Experimentally, CeSn3 (Pm-3m) has a Young's modulus of 69 GPa (nanoindentation) and a C11 of 81 GPa. Within rev-vdW-DF2, CeSn3 (space group Pm-3m, #221) is found to have an isotropic shear modulus of 34.2 GPa, a polycrystalline Young's modulus E of 86.5 GPa, an aggregate Poisson's ratio of 0.264, a C11 of 91.7 GPa, a C12 of 46.0 GPa and a C13 of 46.0 GPa. Within B3LYP, sodium nitrite (space group Imm2, #44) is found to have an isotropic shear modulus of 12.7 GPa, a polycrystalline Young's modulus E of 32.8 GPa, an aggregate Poisson's ratio of 0.292, a C11 of 32.5 GPa, a C12 of 17.7 GPa and a C13 of 12.6 GPa. scheelite-type barium tungstate (space group I41/a, #88) was studied in r2SCAN+D3, where its isotropic shear modulus equals 26.9 GPa, its polycrystalline Young's modulus E equals 71.1 GPa, its aggregate Poisson's ratio equals 0.320, its C11 equals 102 GPa, its C12 equals 60.9 GPa and its C13 equals 46.0 GPa. Within rVV10, PrFe4P12 (space group Im-3) is found to have an isotropic shear modulus of 111 GPa, a polycrystalline Young's modulus E of 264 GPa, an aggregate Poisson's ratio of 0.188, a C11 of 295 GPa, a C12 of 64.1 GPa and a C13 of 64.1 GPa.